Simulation summary

Crystal	Space group	System	experimental value	Functional	Remark	Result
CaRh$_3$Ga$_2$	P6/mmm	fixed LaRh$_3$Ga$_2$ cell	-	mBEEF	doubtful	density of states within about 0.2 eV of the Fermi level 0.505 states/eV per atom
TaS$_2$	R$\bar{3}$m	(0001) biaxial strain, ε = -2.4%	unstrained TaS2 (2H, P63/mmc): highest zone-centre phonon = 400 cm⁻¹ (Raman spectroscopy)	DFT (LDA)	without LO-TO splitting	top optical phonon 396 cm-1